Task: estimate the PET-OMat-S (machine-learned potential) result for a sheet of GeSc2Se2Te2.
Answer: ΔHf -1.1 eV atom⁻¹

Q: What does r2SCAN meta-GGA give for BaAl2HfO6 (P4/mmm)?
A: The ΔHf is -3.2 eV atom⁻¹.

Task: estimate the GGA-PBEsol result for Pt2Bi3Sb (P21).
Answer: ΔHf -0.3 eV atom⁻¹

Q: What does DFT-LDA give for SiC (Cm)?
A: The ΔHf is 0.5 eV atom⁻¹.
Experiment gives SiC (F-43m) a formation enthalpy of -73.1 kJ/mol, or -0.379 eV per atom (give or take 0.033, at 298 K).

Task: estimate the PBE+D3(BJ) result for TaW2MoSe8 (Pmm2).
Answer: ΔHf -0.6 eV atom⁻¹

Task: estimate the GGA-PBE result for InAlAsSb (Pmm2).
Answer: ΔHf -0.2 eV atom⁻¹

Task: estimate the GGA-PBEsol result for delafossite AgTaN2 (R-3m) (remark: doubtful: it includes the strain energy of another functional's geometry).
Answer: ΔHf -0.7 eV atom⁻¹

Q: What does MACE-MPA-0 (machine-learned potential) give for ZnPbSeTe (P3m1)?
A: The ΔHf is -0.4 eV atom⁻¹.

Q: What does PW91 give for Cs2PbSnI6 (Pmc21) (remark: doubtful: it includes the strain energy of another functional's geometry)?
A: The ΔHf is -1.1 eV atom⁻¹.

Q: What does GGA-PBE give for WTa3O8 (Pmmm)?
A: The ΔHf is -2.4 eV atom⁻¹.

Q: What does GGA-PBEsol give for ZrCo7Si8 (Pmmm)?
A: The ΔHf is -0.5 eV atom⁻¹.

Task: estimate the optB86b-vdW result for ZrTiSi2 (P2/m).
Answer: ΔHf -0.6 eV atom⁻¹

Q: What does r2SCAN meta-GGA give for CrMoO6 (Pm) (remark: doubtful: it includes the strain energy of another functional's geometry)?
A: The ΔHf is -1.8 eV atom⁻¹.

Q: What does SevenNet-l3i5 (machine-learned potential) give for HfZr3O8 (Amm2)?
A: The ΔHf is -3.4 eV atom⁻¹.

Task: estimate the SevenNet-l3i5 (machine-learned potential) result for Ba2NbSnO6 (P4/mmm).
Answer: ΔHf -2.5 eV atom⁻¹

Task: estimate the WC result for monoclinic GaAlO3 (C2/m) (remark: doubtful: it includes the strain energy of another functional's geometry).
Answer: ΔHf -2.5 eV atom⁻¹

Q: What does SCAN give for ZrCu2Hg (Fm-3m)?
A: The ΔHf is -0.2 eV atom⁻¹.

Q: What does SevenNet-l3i5 (machine-learned potential) give for Cd2Zn3O5 (Imm2)?
A: The ΔHf is -1.2 eV atom⁻¹.

Task: estimate the DFT-LDA result for BiSbSTe2 (R3m).
Answer: ΔHf -0.2 eV atom⁻¹

Task: estimate the SCAN result for GaIn2B3Sb6 (P3m1) (remark: doubtful: it includes the strain energy of another functional's geometry).
Answer: ΔHf 0.4 eV atom⁻¹

Task: estimate the GGA-PBEsol result for Pt2PdNiSi4 (Pm).
Answer: ΔHf -0.7 eV atom⁻¹

Q: What does GGA-PBE give for Ti4C3N (R-3m)?
A: The ΔHf is -1.2 eV atom⁻¹.

Q: What does GGA-PBEsol give for BaSrHf2O6 (Imm2) (remark: doubtful: it includes the strain energy of another functional's geometry)?
A: The ΔHf is -3.4 eV atom⁻¹.

Q: What does SevenNet-l3i5 (machine-learned potential) give for Ba2ZrSnO6 (P4/mmm)?
A: The ΔHf is -2.7 eV atom⁻¹.

Task: estimate the PET-OMat-S (machine-learned potential) result for FeGa2Se4 (I-42m).
Answer: ΔHf -0.4 eV atom⁻¹

Task: estimate the PET-OMat-S (machine-learned potential) result for PbHgS2 (P-4m2).
Answer: ΔHf -0.2 eV atom⁻¹

Task: estimate the GGA-PBEsol result for CaPbS2 (R-3m).
Answer: ΔHf -1.4 eV atom⁻¹

Task: estimate the PET-OMat-S (machine-learned potential) result for PdMnSi (P-62m).
Answer: ΔHf -0.4 eV atom⁻¹

Q: What does GGA-PBE give for ZrNiSb (Pnma)?
A: The ΔHf is -0.6 eV atom⁻¹.

Task: estimate the GGA-PBEsol result for TiHf2NbO8 (Pmmm).
Answer: ΔHf -3.2 eV atom⁻¹

Task: estimate the LAK result for YMo6S8 (R-3) (remark: doubtful: it includes the strain energy of another functional's geometry).
Answer: ΔHf -1.0 eV atom⁻¹

Q: What does DFT-LDA give for MnSnTi2O6 (R3) (remark: doubtful: it includes the strain energy of another functional's geometry)?
A: The ΔHf is -2.6 eV atom⁻¹.